We ran r²SCAN on rock-salt magnesium oxide (remark: without LO-TO splitting) and found that its highest optical phonon frequency at Γ is 399 cm^-1. Experiment gives it a highest zone-centre phonon of 396 cm⁻¹ (rocksalt, single crystal, 300 K, infrared spectroscopic ellipsometry). When KBeBr3 [C2/m] is calculated with r²SCAN+rVV10, the net spin moment is 0.00 μ_B/atom. We ran PBEsol with the coupling to phonons on Nb2CdC [R-3m] and found that its linear specific heat coefficient is 6.98 mJ/(mol K²). We ran r²SCAN on BaAsH [Cmcm] and found that its formation energy is -0.83 eV/atom. We ran r²SCAN on TaTc [Pm-3m] and found that its electrical resistivity due to phonon scattering at room temperature in the direction of highest conductivity, calculated with r²SCAN is 3.76 μΩ-cm, its resistivity ratio of the least conductive to the most conductive direction at the r2SCAN level is 1, its electrical resistivity due to phonon scattering at 77 K, calculated with Ziman's formula and the r2SCAN functional is 0.46 μΩ-cm, its temperature coefficient of the phonon-limited resistivity at room temperature in r2SCAN is 0.38 % per K, its r2SCAN Drude scattering time τ at room temperature is 44.8 fs and its r2SCAN plasma frequency is 5.39 eV. When Si2B3O4N3 [Cmm2] (no spin) is calculated with r²SCAN, the crystallographic density D_x is 1.92 g/cc and the cohesive energy per atom is 6.59 eV/atom. We ran HSE06 on Ca4YO4N [I4/mmm] and found that its calculated electronic band gap is 2.01 eV. We ran r²SCAN+D4 on 2H-MoSe2 [P63/mmc] and found that its DOS effective mass of electrons m_de is 3.56 m_e, its smallest splitting between the lowest and next conduction bands near the conduction band minimum is 0.00 eV, its smallest principal value of the conduction-band effective mass tensor is 0.62 m_e, its electron effective mass in the heaviest direction is 1.27 m_e, its interband spacing to the next-higher band at the electron band edge is 0.69 eV and its density of states effective mass of holes m_dh is 0.91 m_e. In experiments on MoSe2 (1H monolayer, P63/mmc), the electron mass is 0.8 m_e (monolayer, temperature dependence of Shubnikov-de Haas oscillation amplitude).